Computed values

1. Te₄O₉ [R3̄, #148], scheme: MBD, parts: layers: HSE06 without dispersion (on r²SCAN+D4's structures) exfoliation energy (HSE06, no vdW correction) 5.0 meV/Å²
2. MnCoNiGa [P4₂/mmc, #131]: r2SCAN magnetic moment 1.26 μ_B/atom [experiment: MnCoNiGa (F-43m): saturation moment per atom 1.117 μB (5 K, SQUID magnetometry)]
3. UHf₃C₄ [Pm3̄m, #221]: r2SCAN magnetic moment 0.14 μ_B/atom
4. LiNiAlBr₆ [R3, #146]: HSE06 calculated band gap 3.78 eV
5. Rb₁₅Ga(BF₄)Br₉Cl₆ [R3m, #160]: r²SCAN+rVV10 mean atomic volume 34.2 A^3/atom
6. RhIrGe [Pnma, #62]: r2SCAN bulk modulus B 236 GPa
7. Mg₈RhTi₃₁N₄₀ [P4/m, #83]: r2SCAN magnetic moment 0.00 μ_B/atom
8. Sc₂Ga₄O₉ [P3̄c1, #165]: HSE06 mean atomic volume 10.6 A^3/atom
9. CaHfO₃ [R3̄, #148]: a hybrid's calculation of manganese's light (HSE06 ΔSCF on r²SCAN+U's structure, scaled to measurement) Mn²⁺ photoluminescence (PL) energy 2.23 eV
10. Ta₃Co₂Ga₂ [I4/mmm, #139]: r2SCAN bulk modulus B 170 GPa
11. Sr₂Ir [I4/mcm, #140]: PBEsol bulk modulus B 45 GPa
12. Hf₃C₂Te₂ [R3̄m, #166]: r²SCAN+D4 calculated band gap 0.00 eV
13. La₈Mo₇O₂₄ [P1̄, #2]: r²SCAN+U maximum local magnetic moment 1.69 Bohr magnetons, saturation magnetic polarisation Js 0.00 T, energetic preference for ferromagnetism over the lowest-lying alternative ordering -66 meV per magnetic atom
14. Th₃Ni₃Sb₄ [I4̄3d, #220]: r²SCAN+rVV10 shear modulus 72 GPa, tensile modulus 179 GPa
15. ordered Ge₀.₁₂₅Si₀.₈₇₅ (303̄1) surface [P6₃mc, #186]: r2SCAN (remark: may be polar) surface formation energy 1.41 J m⁻²
16. Ag7Ga8MoTe4S12 [P1]: HSE06 calculated band gap 0.56 eV
17. PbHf₇Zr₈O₃₂ [I4̄2m, #121]: r2SCAN theoretical density 8.25 g/cm3, formation energy with respect to competing phases 42 meV per atom, cohesive energy of the solid 7.38 eV per atom
18. Al₃BC [P6₃/mmc, #194]: r2SCAN mean atomic volume 12.3 A^3/atom
19. Ca₂CuNbO₆ [P2₁/c, #14]: r2SCAN shear modulus 89 GPa, tensile modulus 227 GPa
20. HfSeS [P3m1, #156], Cl_S center: the study of a defect (r²SCAN+rVV10, against HSE06's band edges) defect formation enthalpy at mid-gap EF under the growth conditions most favourable to the defect -0.15 eV
21. Y3GaS6 [Cmc21], P on S's site: the study of a defect (r²SCAN, against HSE06's band edges) defect formation enthalpy at mid-gap EF under the growth conditions most favourable to the defect 1.39 eV
22. W₆MoSi₁₄N₂₈ [R3, #146]: r²SCAN+rVV10 theoretical density 6.54 g/cm3, formation energy with respect to competing phases 2 meV per atom, cohesive energy of the solid 6.43 eV per atom
23. CsCe₁₂O₂₄ [P2/m, #10]: r2SCAN (remark: the magnetic order is undecided) maximum local magnetic moment 0.35 Bohr magnetons, saturation magnetic polarisation Js 0.02 T, Fermi-level spin polarization magnitude 82 %, energetic preference for ferromagnetism over the lowest-lying alternative ordering 0.0 meV per magnetic atom
24. Ta2NbO7F [Cmmm]: r2SCAN theoretical density 6.23 g/cm3, formation energy with respect to competing phases 71 meV per atom, cohesive energy of the solid 6.91 eV per atom